Q: What does DFT (LDA) give for CSe in Pnma (at 1 GPa)?
A: The calculated VBM–CBM gap is 2.3 eV.

Task: estimate the HSE06+D3(BJ) result for AsFBr$_2$ in Cm, no. 8 (on the lattice of AsFCl2) (remark: doubtful: it relaxed to a cell whose proportions differ from the given one's by over 8%).
Answer: calculated VBM–CBM gap 3.8 eV

When unstrained SiO2 (phase not stated) is measured, the band gap is 9.0 eV (indirect).
Q: What does DFT (r2SCAN) give for SiO$_2$ in P2$_1$2$_1$2$_1$, no. 19 (-1% biaxial strain in the (001) plane)?
A: The calculated VBM–CBM gap is 6.3 eV.

Q: What does DFT (PBEsol) give for CaIrPb$_2$ in Cmcm, no. 63?
A: The calculated VBM–CBM gap is 0.0 eV.

Task: estimate the DFT (PBEsol) result for Ba4Ta2O9 in P63/m.
Answer: calculated VBM–CBM gap 4.1 eV

Task: estimate the HSE06+D3(BJ) result for C$_2$H$_5$N$_7$O$_4$ in P2$_1$/c, no. 14 (at 1 GPa) (remark: doubtful: the cell isn't fully relaxed).
Answer: calculated VBM–CBM gap 3.4 eV

Task: estimate the DFT (PBEsol) result for Sc$_3$BiO in Pm-3m, no. 221.
Answer: calculated VBM–CBM gap 0.0 eV

Task: estimate the vdW-DF2 result for BaCa4Te3Se2 in Cm (+2.4% biaxial strain in the (010) plane).
Answer: calculated VBM–CBM gap 1.6 eV

Task: estimate the hybrid DFT (HSE06) result for Ca$_2$LaInS$_4$ in Cmmm, no. 65.
Answer: calculated VBM–CBM gap 1.2 eV

Task: estimate the optPBE-vdW result for Ge4Se3Te in Pm (+0.8% uniaxial strain along [010]).
Answer: calculated VBM–CBM gap 0.7 eV

In the lab, HfSe3 (P21/m) at ambient pressure shows a band gap of 1.02 eV.
Q: What does DFT (LDA) give for HfSe$_3$ in Cmcm, no. 63 (at 1 GPa)?
A: The calculated VBM–CBM gap is 0.0 eV.

Experimentally, C24H16 (P21) has an optical gap of 2.21 eV (film, UV-vis absorption onset).
Q: What does TASK give for C$_{24}$H$_{16}$ in P2$_1$, no. 4 (at 4 GPa)?
A: The calculated VBM–CBM gap is 0.9 eV.